Simulation summary

We ran HSE06 on Cl interstitial in an amorphous In-Ga mixed oxide (In:Ga = 2:1 by moles of metal) (site where it sits as a chloride ion in charge state -1, Cl bonded to two In atoms at 2.44 and 2.74 Å, EF at the CBM, relative to ½Cl₂) (remark: a learned potential made the glass; not checked against measurements; one site in one model; includes a lasting rearrangement of the glass) and found that its defect formation energy, q = -1 is -0.72 eV.
When slip by 1/3[1-100] on (0001) in O1 Zn1 (space group #186) (glide set, free-hole concentration of 2×10²⁰ cm⁻³) is calculated with LDA on r2SCAN geometries (remark: not checked against measurements), the unstable stacking energy, atoms relaxed only perpendicular to the fault plane is 1052 mJ/m² and the GSFE at full slip (normal relaxation only) is 51.3 mJ/m².
We ran RPBE//r2SCAN+rVV10 on the reaction NH2* + H2S → SH* + NH3 (surface group's replacement) on β-Si₃N₄(101̄0), surface coverage 4.5 NH₂ nm⁻² and 4.5 NH nm⁻² (1.32 nm² surface cell) (remark: not checked against measurements) and found that its E_ads before reaction (negative = bound) is 0.01 eV, its reaction energy from separated reactants to separated products is 0.22 eV, its reaction energy at the most stable site found, from separated reactants to separated products is 0.08 eV, its energy of reaction from isolated reactants to adsorbed products, before any product desorbs is 0.19 eV and its ΔE_des of the gaseous product is 0.03 eV.
We ran HSE06 on V_Si near the 4H-SiC/SiO₂ interface, SiO₂ on both polar faces (0.7 Å into the 4H-SiC from interface 1, the Si face, (0001), of 4H-SiC against SiO2, at a site bonded to 3 C + 1 O) (remark: one site in one model; the defect moves or rebonds away from this site; includes a wider rearrangement of the stack; its rebonding leaves an atom further out short of a bond; not converged with the cell's size; a broken-symmetry spin state; this method missed its lab check) and found that its defect effective U parameter centered on charge state -1 is -0.45 eV.
We ran r2SCAN+rVV10 with PBEsol's Born charges and ε∞ on perovskite SrTiO3 with 1 La for Sr and 1 Al for Ti in 4 formula units (lowest arrangement found, (111) film clamped to the lattice of SrRuO3, space group P1, pseudocubic axes a ≤ b ≤ c, single domain at 0 K and fixed strain) (remark: this method missed its lab check; functionals disagree on how polar it is; for one orientation of the dopants; the cell is polar, so this may be a frozen ferroelectric's response; r2SCAN+rVV10 missed a lab check of how strain shifts anatase's soft mode; omits the quantum motion that keeps real SrTiO3 non-polar) and found that its P_ind normal to the film (E = 1 MV/cm, softer sense) is 12.18 μC/cm² and its out-of-plane Wst at 1 MV/cm (softer field polarity) is 4.81 J/cm³.
We ran harmonic transition-state theory on r2SCAN+rVV10//rev-vdW-DF2 on NH₃* + Cl* → NH₂* + HCl* on Rh(111) predosed to 4.0 Cl per nm² (surface cell area 1.01 nm²) (remark: the same calculation in rev-vdW-DF2 missed its lab check on clean surfaces' barriers; an adsorbed state may be short-lived; only an estimate, as no saddle converged; the slab's lower magnetic state isn't used) and found that its log10 of the reverse rate constant in s⁻¹ at 300 °C, per site at unit coverages is 10.6.
When an O atom (bonded to 3 In and 1 Zn; 3.23 Å from the defect) at an O vacancy holding one H (charge -1; as H on metal; the missing O was bonded to 1 In and 2 Ga; nearest metals Ga at 1.8 Å, In at 2.1 Å, Ga at 2.7 Å, In at 3.2 Å and Zn at 3.3 Å) in a-InGaZnO (In:Ga:Zn = 2:1:1) is calculated with r²SCAN (remark: not checked against measurements; a learned potential made the glass; it may ionize in a larger cell; metals trap two of the electrons, and in HSE06 such forms are almost never as stable as charge +1; includes a lasting rearrangement of the glass; without the cell's charged background, about 0.2 eV higher per unit of positive charge; with the core hole its sign may differ), the initial-state chemical shift of the O 1s binding energy from its mean in the defect-free film is 0.30 eV and the initial-state contribution to the O 1s binding energy shift, referenced to the same atom with no defect present is 0.15 eV.
When the dissociation of adsorbed AlI into adsorbed Al and I on Cu(111) is calculated with r2SCAN+rVV10//rev-vdW-DF2 (remark: this method puts whole depositions too far uphill), the ΔEr (each adsorbed species calculated separately) is 0.15 eV.
When a Zn atom (bonded to 3 O and 1 H; to 4 O without the defect; 1.86 Å from the defect) at an O vacancy holding one H (charge +1; as H on metal; the missing O was bonded to 1 Ga and 3 Zn; nearest metals Ga at 1.8 Å, Zn at 2.1 Å, Zn at 2.3 Å, Zn at 2.8 Å and Zn at 2.9 Å) in a-InGaZnO₄ (cooling rate 270 K/ps) is calculated with r²SCAN (remark: such values missed their lab check; a learned potential made the glass), the C_Q (e²qQ/h) of ⁶⁷Zn is 34.8 MHz and the asymmetry parameter of the nuclear quadrupole interaction is 0.63.
We ran r²SCAN on In migration by the interstitial mechanism in HfZrO4 (space group Pc) (an ordered alloy, path: the lowest for long-range travel along one line, charge +1) (remark: a rival form or path lies close; not checked against measurements) and found that its volume of migration, defined as +∂Em/∂p is 5.0 Å^3, its strain derivative of the migration barrier for biaxial strain in the (001) plane (tensile positive) is -182 meV/% and its strain derivative of the migration barrier for uniaxial stress along [100] (tensile strain positive) is -152 meV/%.
When an adsorbed H atom on Co/Si-terminated CoSi(100) in the presence of preadsorbed Si (16.2 atoms nm⁻²) (surface cell area 1.17 nm²) is calculated with optB88-vdW//rev-vdW-DF2 (remark: the same calculation in rev-vdW-DF2 missed its lab check on clean surfaces; the surface itself rearranges; the layer rearranges into a lower form than its reference; the layer is metastable), the formation energy with H₂(g) as the reference state is -1.05 eV and the ΔE_ads relative to the clean surface (positive = weaker adsorption) is -0.86 eV.
We ran optB88-vdW//r2SCAN+rVV10 on the reaction O-H* + Hf(MeCp)2Me(OMe) → O-Hf(MeCp)2Me* + MeOH (Hf(MeCp)2Me(OMe) = methoxo(methyl)bis(methylcyclopentadienyl)hafnium) at a full inhibitor layer of aniline (bound by aniline + OH* → C6H6N* + H2O; 4.2 per nm²), less one molecule per cell, on non-crystalline HfO₂ with 6.7 surface OH groups per square nanometer (1.19 nm² supercell) (remark: not checked against measurements; a surface atom is drawn up, over an unknown barrier; an unconfirmed saddle; one patch of a glass that a learned potential made) and found that its transition-state level, with the zero of energy at the separated reactants is 0.83 eV, its reaction barrier from the adsorbed state is 1.96 eV and its ΔETS = ETS(with inhibitor) − ETS(without inhibitor), best site on each surface is 1.60 eV.
We ran ωB97M-V//ωB97X-D3(BJ) on gaseous V(NEtMe)⁻ (anion of: (ethylmethylamido)vanadium) and found that its spin multiplicity of the lowest electronic state is 4.
When ZB ZnO containing titanium dopants on 2.08% of cation sites and compensating cation vacancies at a site fraction of 2.08% (fully relaxed, single Zn₄₆TiO₄₈ SQS) is calculated with r2SCAN+rVV10, the V/N_cation is 23.42 Å^3.
When methoxo(methyl)bis(methylcyclopentadienyl)hafnium adsorbed on a full inhibitor layer of butanethiol (bound by BuSH → C4H9* + S* + ½ H2; 2.7 per nm²), less one molecule per cell, on W(110) (clean surface) (1.48 nm² supercell) is calculated with transition-state theory on optB88-vdW//r2SCAN+rVV10 (remark: not checked against measurements; with estimated vibrations), the activation energy for molecular desorption from the Arrhenius equation at 250 °C is 1.15 eV, the log10 of the first-order rate constant for molecular desorption in s⁻¹ at 150 °C is 5.0, the log10 of the first-order rate constant for molecular desorption in s⁻¹ at 250 °C is 7.7 and the log10 of the first-order rate constant for molecular desorption in s⁻¹ at 350 °C is 9.4.
When La1 Os2 Si2 (space group #139) is calculated with r²SCAN, the length of lattice vector a is 4.233 angstrom and the cell parameter along the c axis is 10.024 angstrom. In the lab, it shows a = 4.199 Å.